First-principles data

We ran DFT-LDA on a neutral Sc-on-In antisite (site 3 of 3) in Sc2In3AlN6 (Pmm2) (48-atom cell) and found that its computed widest gap near the Fermi level is 1.051 eV and its computed gap between filled and empty levels is 1.051 eV.
Measurements on undoped ZrSiO4 (body-centred tetragonal, I41/amd) find a band gap of 6.5 eV (approximate experimental value). When substitutional Sc on the Zr site in zircon (ZrSiO₄) (doped with 25% scandium) is calculated with DFT-LDA, the computed widest gap near the Fermi level is 4.766 eV and the computed gap between filled and empty levels is 0.000 eV.
When undoped BN (phase not stated) is measured, the band gap is 6.4 eV (300 K, indirect). When Cl substituting for N in w-BN (P63mc) (1 in 36) is calculated with HSE, the computed widest gap near the Fermi level is 4.798 eV, the computed gap between filled and empty levels is 0.269 eV, the net spin moment of the cell is 2 μB and the largest spin moment on one atom is 0.199 μB.
When In9Ga3SbSe11 (P-62m) (middle pair) is calculated with HSE06+D3(BJ), the computed widest gap near the Fermi level is 0.339 eV and the computed gap between filled and empty levels is 0.339 eV.
We ran B3PW91 on substitutional Ta in Ge (P3̄m1) (1 of 36 replaced) (remark: doubtful: the k-mesh, or the interpolation on it, may be too coarse) and found that its computed widest gap near the Fermi level is 0.613 eV, its computed gap between filled and empty levels is 0.613 eV, its net spin moment of the cell is 3 μB and its largest spin moment on one atom is 1.034 μB.
Experiment gives TiO2 (Pbcn) a band gap of 3.18 eV (powder, nanostructure, valence-loss EELS and UV-VIS diffuse reflectance). We ran HISS on substitutional Ca on the Ti site in TiO₂-II (Pbcn) (1 of 8 replaced) and found that its computed widest gap near the Fermi level is 2.600 eV, its computed gap between filled and empty levels is 1.755 eV, its net spin moment of the cell is 2 μB and its largest spin moment on one atom is 0.690 μB.
When undoped Al2O3 (α (corundum), R-3c) is measured, the band gap is 9.0 eV (approximate value). When substitutional Ir on the Al site in Rh2O3(II)-type Al₂O₃ (1 of 16 replaced) is calculated with r²SCAN+D3(BJ), the computed widest gap near the Fermi level is 3.685 eV and the computed gap between filled and empty levels is 3.685 eV.
We ran WC on Y substituting for Zr in LiZrPdAl (F-43m) (1 in 8) and found that its computed widest gap near the Fermi level is 0.794 eV and its computed gap between filled and empty levels is 0.000 eV.
We ran HISS on substitutional N on the O site (site 1 of 2) in CdBi₂PbO₆ (cadmium bismuth lead oxide) (R3) (1 of 24 replaced) (remark: doubtful: the cells may differ in a second way, such as a distortion that only some of them made, so their differences needn't come from the stated change) and found that its computed widest gap near the Fermi level is 2.739 eV and its computed gap between filled and empty levels is 2.739 eV.
Experimentally, undoped MgTa2O6 (P42/mnm) has a band gap of 4.28 eV (absorption edge in optical transmission). We ran EV93 on substitutional Mn on the Mg site in MgTa₂O₆ (magnesium tantalum oxide) (P4₂/mnm) (1 of 4 replaced) and found that its computed widest gap near the Fermi level is 1.309 eV and its computed gap between filled and empty levels is 1.309 eV.
When a neutral V vacancy in SrHfV2O8 (P-1) (36-atom cell) is calculated with HSE, the computed widest gap near the Fermi level is 3.004 eV, the computed gap between filled and empty levels is 3.004 eV, the net spin moment of the cell is 1 μB and the largest spin moment on one atom is 0.331 μB.
When Ba₃SSe₂ (C2/c) is calculated with HSE, the computed widest gap near the Fermi level is 2.883 eV and the computed gap between filled and empty levels is 2.883 eV.
Experiment gives undoped ZrO2 (phase not stated) a band gap of 5.8 eV. We ran r²SCAN on substitutional Y on the Zr site in polar orthorhombic ZrO₂ (1 of 8 replaced) and found that its computed widest gap near the Fermi level is 3.899 eV and its computed gap between filled and empty levels is 0.207 eV.
When a neutral Sb-on-P antisite defect (site 1 of 2) in Al₆P₂As₃Sb (Pm) (72-atom simulation cell) is calculated with r²SCAN, the computed widest gap near the Fermi level is 1.020 eV and the computed gap between filled and empty levels is 1.020 eV.
We ran GGA-PBEsol on substitutional Si on the C site in BaNCOI (Pnma) (1 of 8 replaced) and found that its computed widest gap near the Fermi level is 2.581 eV and its computed gap between filled and empty levels is 2.581 eV.
In the lab, Tl2SiSe3 (phase not stated) shows a band gap of 2.1 eV. We ran optB86b-vdW on Tl2SiSe3 (P-1) and found that its computed widest gap near the Fermi level is 1.562 eV and its computed gap between filled and empty levels is 1.562 eV.